Simulation summary

TiFe₄Co₄ZnGa₂ (space group No. 119)
functional: r²SCAN
atomic volume: 12.0 Å³ per atom

Zn₃Ga₄N₆ (space group No. 58), (001) slab
functional: r²SCAN
surface energy σ: 1.66 J/m2

Ac₂CuSbTe₂Se₃ (space group No. 62)
functional: r²SCAN
rigidity modulus: 17 GPa
modulus of elasticity in tension: 46 GPa

BN (space group Pm)
functional: r²SCAN
magnetic moment: 0.00 Bohr magnetons per atom

BeSiN2 (space group Pca21)
functional: r²SCAN+rVV10
atomic volume: 8.3 Å³ per atom
measured: BeSiN2 (Pna21): volume 8.36 Å³/atom (diffraction)

YSiH (space group Cmcm), spin-orbit: if heavy
functional: r²SCAN
r2SCAN electron-phonon resistivity at 300 K in the lowest-resistivity direction, including any SOC correction: 11.34 uOhm cm
resistivity anisotropy ρ_max/ρ_min (r2SCAN, with any spin-orbit correction): 2.57
electrical resistivity due to phonon scattering at 77 K in the Ziman approximation, using r2SCAN with any correction for spin-orbit interaction: 2.18 uOhm cm
r2SCAN phonon-limited temperature coefficient of resistivity α at 300 K with any correction for spin-orbit coupling: 0.435 % per K
Drude scattering time τ at 300 K: 22.4 fs
plasma energy ħω_p (r2SCAN): 3.48 eV

LiTa₂B₂N₂ (space group No. 166)
functional: optB86b-vdW
atomic volume: 9.8 Å³ per atom

Gd2CF2 (space group P-3m1)
functional: Boltzmann equation in r²SCAN
remark: without scattering by spins
κ_ph anisotropy (most conductive over least conductive direction) at T = 300 K in r2SCAN: 1.5
lattice thermal conductivity along the least conductive direction at 300 K (r2SCAN): 4.34 W m-1 K-1
average lattice thermal conductivity at 300 K from the Boltzmann transport equation with r2SCAN: 5.92 W m-1 K-1

AcAs (space group No. 225), temperature: 300, mass of: As, mass: 31.0
functional: Boltzmann equation in r²SCAN, with As's mass set to 31
Tr(κ_ph)/3 at T = 300 K from the phonon Boltzmann equation at the r2SCAN level, with one atomic species assigned a different mass: 11.81 W m-1 K-1
maximum directional κ_L at 300 K from the r2SCAN phonon Boltzmann transport equation with one element's mass modified: 11.81 W m-1 K-1
r2SCAN BTE phonon thermal conductivity κ_ph in the direction of poorest heat conduction at 300 K, with one element assigned a different mass: 11.81 W m-1 K-1
lattice thermal conductivity anisotropy κ_max/κ_min at 300 K with one element's mass changed (BTE, r2SCAN): 1.00
direction-averaged κ_L at 300 K without isotope scattering (r2SCAN phonon BTE, modified atomic mass for one element): 11.81 W m-1 K-1
mean relative phonon linewidth at 300 K (BTE, r2SCAN, one element's mass changed): 1.80 %

Zr5Cl4 (space group P-3m1)
functional: r²SCAN
calculated E_gap: 0.00 eV

Nb₄MoGe₂P (space group No. 140)
functional: r²SCAN
theoretical density: 8.45 g/cm^3
signed distance to the hull of all other phases (positive above): 46 meV per atom
cohesive energy E_c: 5.89 eV per atom
DOS at the Fermi level: 0.51 per eV per atom

CeTa₃Se₆ (space group No. 182)
functional: r²SCAN
remark: the magnetic order is undecided
magnetic moment: 0.00 Bohr magnetons per atom

CaTa₂O₆ (space group No. 162)
functional: HSE
E_form: -3.09 eV per atom

HfZrCu (space group No. 129), (111) slab
functional: r²SCAN
E_vac − E_F: 3.54 eV

IrS2 (space group P-3m1)
functional: r²SCAN
rms group velocity of electrons at the Fermi energy: 5.11 10⁵ m/s
Drude plasma frequency for E ∥ a: 4.57 eV
plasma frequency for light polarized along b: 4.57 eV
plasma frequency along the c axis: 3.35 eV
r2SCAN mean in-plane plasma frequency ω_p,∥: 4.57 eV

PtTe (space group No. 166)
functional: r²SCAN+D4
theoretical density: 11.63 g/cm^3
signed distance to the hull of all other phases (positive above): -6 meV per atom
DOS at the Fermi level: 0.44 per eV per atom